Computed values

Crystal, Space group, Case, experiment, Functional, Calculated energy gap [eV]
HfW₅N₆, P-31m, -, -, rev-vdW-DF2, 0.00
WMoS₃Se, Cm, +6.75% [001]/[010] shear strain, -, GW (G₀W₀@PBE), 1.36
InAlN₂, P3m1, at 1.5 gigapascals, "Al0.5In0.5N (alloy, wurtzite, P63mc): optical gap = 2.56 eV (film, sputtered on sapphire, degenerate n-type 10^20-10^21 cm-3, Burstein-Moss shifted)", GW (G₀W₀@PBE), 1.76
niobium phosphide, Pnma, lattice fixed to that of WP, "unstrained NbP (non-centrosymmetric tetragonal, I41md): band gap = 0 eV (metallic, no gap)", LDA, 0.00
In₃P₂As, P3m1, under biaxial strain of -1.5% in the (0001) plane, -, GW (G₀W₀@PBE), 0.86
Hf₂NbSiO₈, P-4m2, at 1.5 gigapascals, -, PBEsol, 0.00
ScAl₂BN₄, Cm, at 6 gigapascals, -, mBJ, 2.77
yttrium oxide, R-3c, lattice fixed to that of In₂O₃, "unstrained Y2O3 (cubic, Ia-3): band gap = 5.6 eV", GLLB-SC, 8.34
Sr₂MoVO₆, P4/mmm, -, -, PBE, 0.00
K₂Ta₂P₃Cl₃, Amm2, -, -, WC, 0.00
ZrTiI₈, C2, -, -, r2SCAN, 1.29
Ta2Nb3C2N3, Amm2, "+2% biaxial strain in the (001) plane, other dimensions held", -, r2SCAN, 0.00
Ta₂Nb₂MoC₅, R-3m, -, -, AM05, 0.00
Au₅Bi, R32, "+1.6% strain along [1-100], no Poisson relaxation", -, LDA, 0.00
lead iodide, -, nanosheet, -, HSE06, 3.27
magnesium germanium nitride, P3m1, under biaxial strain of +1% in the (0001) plane, "MgGeN2 (Pna21): band gap = 4.28 eV (film, optical transmittance)", HSE06, 1.32
Cs3CdBr5, I4/mcm, on the lattice of Cs3ZnBr5, -, LDA, 2.99
CsNaH2O2, Pm, -, -, HSE06@PBE, 4.20
Ni₂Cu, P-3m1, -, -, PBE, 0.00
Sn₂BiTaO₆, Pmm2, -, -, PBE0, 3.11
Sr₂SbTaO₆, I4/m, lattice fixed to that of Ca₂SbTaO₆, -, HSE06@PBE, 2.72
AuAg2Sn3, Fmm2, -3% uniaxial strain along [100], -, PBEsol, 0.00
In2O3, Pbcn, -, "In2O3 (Ia-3): optical gap = 3.7 eV (roughly, the onset of strong absorption, above a weak onset, at an unstated temperature)", LAK, 1.88
AlGa3O6, Cm, +1.5% biaxial strain in the (001) plane, "Al0.5Ga1.5O3 (alloy, monoclinic beta, C2/m): band gap = 5.15 eV (film, XPS energy loss onset)", TPSS, 2.66